Calculations on monoclinic Ge3Si3N8 (Pm, no. 6) (+1.5% uniaxial strain along [100], other dimensions held) with PET-OMAD-S+D3(BJ) (machine-learned potential) yield an E_strained − E_unstrained of 2.600 meV/atom and a σ (uniaxial, tension positive) of 4.949 GPa.

Calculations on SnC (P3m1) with PBE (remark: without LO-TO splitting) yield an ω_max(Γ) of 794 1/cm.

Calculations on triclinic B4N2AsP (P1, no. 1) (+2% uniaxial strain along [001]) with PBE yield a DOS within ~0.2 eV of E_F of 0.138 states/eV per atom, an E_strained − E_unstrained of 2.764 meV/atom and a σ (uniaxial, tension positive) of 4.236 GPa.

Calculations on cubic TiNbMo2 (Fm-3m, no. 225) with MACE-MPA-0 (machine-learned potential) yield a longitudinal sound velocity v_l (polycrystalline) of 5.259 km s⁻¹, a transverse acoustic velocity v_T in polycrystalline form of 2.088 km s⁻¹ and a θ_D^el of 276.3 K.

Calculations on hexagonal Na2ThF6 (P-62m, no. 189) with r2SCAN yield a bulk modulus B_0 of 60 GPa.

With GFN1-xTB (tight binding), we obtain for monoclinic WMoS2Se2 (Pm, no. 6) (+3% biaxial strain in the (001) plane, other dimensions held) an effective mass of electrons of 0.91 m0.

Calculations on hexagonal NbSiC2 (P6_3mc, no. 186) with rSCAN yield a DOS within ~0.4 eV of E_F of 0.328 states/eV per atom.

Calculations on FeCo2Sn3 (Cmmm) with PBEsol yield a mean atomic volume of 16.6 A^3/atom.

With PET-MAD-S 1.6 (machine-learned potential), we obtain for rhombohedral Al2AsSb (R3m, no. 160) (-1% uniaxial strain along [11-20]) (remark: without LO-TO splitting) an ω_max(Γ) of 354 1/cm.

Calculations on monoclinic H2InFeO4 (Pm, no. 6) with LDA yield a net spin moment of 0.00 Bohr magnetons per atom.

Calculations on tetragonal SrPbZr2O6 (I4mm, no. 107) with PBE yield a ρ_calc of 6.423 g cm⁻³, an average nearest-neighbor distance ⟨d_NN⟩ of 2.165 Å, a lattice constant a of 5.888 Å, a c lattice constant of 8.549 Å and a mean distance between the zirconium site and the 5 closest atoms of 2.079 Å.

With LDA, we obtain for trigonal HgMg2S2Se (P3m1, no. 156) a theoretical bandgap energy of 0.85 eV.

Calculations on orthorhombic HfGeO4 (Pmn2_1, no. 31) with vdW-DF2 (remark: doubtful: it includes the strain energy of another functional's geometry) yield a ΔH_f of -2.61 eV/atom.

With PBEsol, we obtain for orthorhombic Cu2FeSiTe4 (Fmm2, no. 42) (-0.8% biaxial strain in the (001) plane) a net spin moment of 0.00 Bohr magnetons per atom.

With PBE, we obtain for beta-Sn (I4_1/amd, no. 141) (remark: without LO-TO splitting) an ω_max(Γ) of 116 1/cm. As measured, it has a highest zone-centre phonon of 125.1 cm⁻¹ (beta-Sn, body-centred tetragonal, 300 K, Raman scattering).

With LDA, we obtain for cubic SrTiO3 (Pm-3m) an effective mass of electrons of 0.55 m0. Experimentally, it has an electron mass of 1.8 mₑ (roughly, a density-of-states mass, at light doping, below 9 K, from the electronic specific heat, on Nb-doped single crystals).

Calculations on monoclinic OsRuAs4 (P2/m, no. 10) with PBE yield a θ_D^el of 439.3 K.

With SevenNet-0 (machine-learned potential), we obtain for monoclinic In6Se7 (P2_1/m, no. 11) (-2% uniaxial strain along [100]) an E_strained − E_unstrained of 1.248 meV/atom and a σ (uniaxial, tension positive) of -0.719 GPa.

Calculations on monoclinic ZrCl4 (P2/c, no. 13) with PBE (remark: doubtful) yield a directional harmonic mean hole mass ⟨1/m_h*⟩⁻¹ of 1.917 m0.

Calculations on hexagonal MoReS4 (P-6m2, no. 187) with rev-vdW-DF2 yield a mean atomic volume of 17.6 A^3/atom.

With PET-OMat-S (machine-learned potential), we obtain for ZrHfN2 (P4/mmm) a ΔH_f of -1.81 eV/atom.

With r2SCAN+D3(BJ), we obtain for GeBr4 (P21/c) a minimum distance from Br to its nearest neighbors of 2.280 Å and a maximum first-shell bond length around bromine of 2.283 Å.

With PBEsol, we obtain for a sheet of CAsH6F (remark: doubtful) an ionization potential (IP) of 6.74 eV.

Calculations on monoclinic HfTaNbN3 (P2_1/m, no. 11) with WC yield a DOS within ~0.4 eV of E_F of 0.294 states/eV per atom.

With PBE, we obtain for tetragonal Li4VH4 (I4/m, no. 87) (remark: not the ground state) a highest spin magnetic moment among all atomic sites of 2.076 μ_B.

With SevenNet-l3i5 (machine-learned potential), we obtain for monoclinic Sc4HfZrSi2O14 (Cm, no. 8) a mean atomic volume of 13.4 A^3/atom.

With LDA, we obtain for layered Li2MnO3 (-3% biaxial strain in the (001) plane) (remark: doubtful) an effective mass of electrons of 3.28 m0.

Calculations on tetragonal LaCuOS (P4/nmm, no. 129) (+3% uniaxial strain along [110]) with PBEsol yield a lowest optical phonon frequency at Γ (imaginary shown as negative) of 61.98 1/cm, a direction-averaged optical dielectric constant of 7.612 and a long-wavelength index of refraction (isotropic average) of 2.759.

Calculations on orthorhombic W2C (Pnnm, no. 58) with r2SCAN yield a mean atomic volume of 12.5 A^3/atom.

With r2SCAN, we obtain for monoclinic La2TaNbO8 (C2, no. 5) a minimum distance from Ta to its nearest neighbors of 1.869 Å and a maximum first-shell bond length around tantalum of 1.936 Å.

Calculations on ZrVN2 (P-3m1) (-3% biaxial strain in the (0001) plane) with PBEsol yield a lattice strain perpendicular to the (0001) planes of 2.003 %.

With SevenNet-l3i5 (machine-learned potential), we obtain for monoclinic LaLuF6 (P2/m, no. 10) a bulk modulus B_0 of 81 GPa.